formula  symmetry  system  observed  functional  V/N [A^3/atom]
Cs$_{2}$ZnSnCl$_{6}$ (cesium zinc tin chloride)  Fm$\bar{3}$m, No. 225  -  -  PET-MAD-S 1.6 (machine-learned potential)  29.4
Bi1 Cd1 Li2 Mg1 Sb1  Pmm2, No. 25  -  -  r²SCAN+SOC  25.4
Al3BN4  P-43m  -  -  SOGGA  9.2
Mg1 O6 P3 Rb1  R3, No. 146  -  -  r²SCAN+D3(BJ)-ATM  15.9
V-Pt compound VPt$_{3}$  Pm$\bar{3}$m, No. 221  -  volume 14.49 Å³/atom (diffraction)  MEAM (force field)  14.4
Cl4 Cs2 I2 Te1  I4/mmm, No. 139  under an applied pressure of 4.5 GPa  -  CHGNet 0.3.0 (machine-learned potential)  30.2
ordered In$_{0.25}$Ga$_{0.75}$P$_{0.75}$Sb$_{0.25}$  P3m1, No. 156  under an applied pressure of 3 GPa  -  SOGGA  22.3
IrRhCuSi (iridium rhodium copper silicide)  F$\bar{4}$3m, No. 216  -  -  HSE06  12.5
ordered SrSe$_{0.25}$Te$_{0.5}$S$_{0.25}$  Cmmm, No. 65  -  -  HSE06  33.5
Al1 As2 Ga2 N1  I$\bar{4}$m2, No. 119  under an applied pressure of 10 GPa  -  HSE06  16.9
Ra2ZrSnO6  Fm-3m  -  -  PET-MAD-S 1.6 (machine-learned potential)  15.3
Ti-Pt-Pd compound TiPt$_{6}$Pd  P4/mmm, No. 123  -  -  HSE06  15.0
ordered Si$_{0.25}$Ge$_{0.75}$N  Pm, No. 6  -  -  LDA  13.5
Br4 I2 Rb2 Ti1  C2/m, No. 12  -  -  PET-OMat-S (machine-learned potential)  38.8
Ag1 Al3 As2 Te2  P$\bar{4}$m2, No. 115  (100) biaxial strain, ε = +1.6%  -  PET-OMAD-S (machine-learned potential)  26.8
Ti-V-Mn compound TiV$_{2}$Mn  Immm, No. 71  -  -  HSE06  13.0